Formula; Symmetry; Theory; Average volume per atom [Å³/atom]; observed
tetragonal Zn9Ir2Ru; I4/mmm, No. 139; DFT-r2SCAN; 13.5; -
monoclinic Zn2Ge3O8; C2/c, No. 15; DFT-r2SCAN; 10.7; Zn2Ge3O8 (P4332): volume = 10.65 Å³/atom (diffraction)
trigonal Pt6Pd9Cs2Te30; P-31m, No. 162; DFT-r2SCAN; 27.2; -
monoclinic Au4Pt2Ti12C9; C2/m, No. 12; DFT-r2SCAN; 12.5; -